{"compound": "CeIrAs", "space_group": "P6₃/mmc, no. 194", "system": "keeping the CeNiAs lattice", "method": "PBEsol", "computed band gap [eV]": 0.00}
{"compound": "LaYAl₂O₆", "space_group": "I-42m, no. 121", "system": "-2.4% axial strain in the [100] direction", "method": "HSE06@PBE", "computed band gap [eV]": 5.29}
{"compound": "Ni3Fe", "space_group": "Fm-3m", "method": "LDA", "computed band gap [eV]": 0.00}
{"compound": "ordered GaP₀.₆As₀.₄", "space_group": "R3m, no. 160", "system": "biaxially strained by +1.2% in the (0001) plane", "method": "PW91", "computed band gap [eV]": 0.82, "measured": "unstrained GaP0.6As0.4 (alloy, F-43m): band gap 2.1 eV (300 K)"}
{"compound": "ordered MgS₀.₅Se₀.₅", "space_group": "P-4m2, no. 115", "system": "+1% axial strain in the [110] direction", "method": "PBEsol", "computed band gap [eV]": 2.69}
{"compound": "Zn5S2Se2Te", "space_group": "R3m", "system": "+1.6% biaxial strain in the (0001) plane", "method": "LDA", "computed band gap [eV]": 0.30}
{"compound": "Ga₂AlAs₃", "space_group": "I-4m2, no. 119", "system": "+3% axial strain in the [110] direction", "method": "HSE06@PBE", "computed band gap [eV]": 1.13}
{"compound": "YInGa2N4", "space_group": "P2/m", "method": "HSE06@PBE", "remark": "doubtful: the step to a band edge, which was taken from another method's bands, may not hold here", "computed band gap [eV]": 1.22}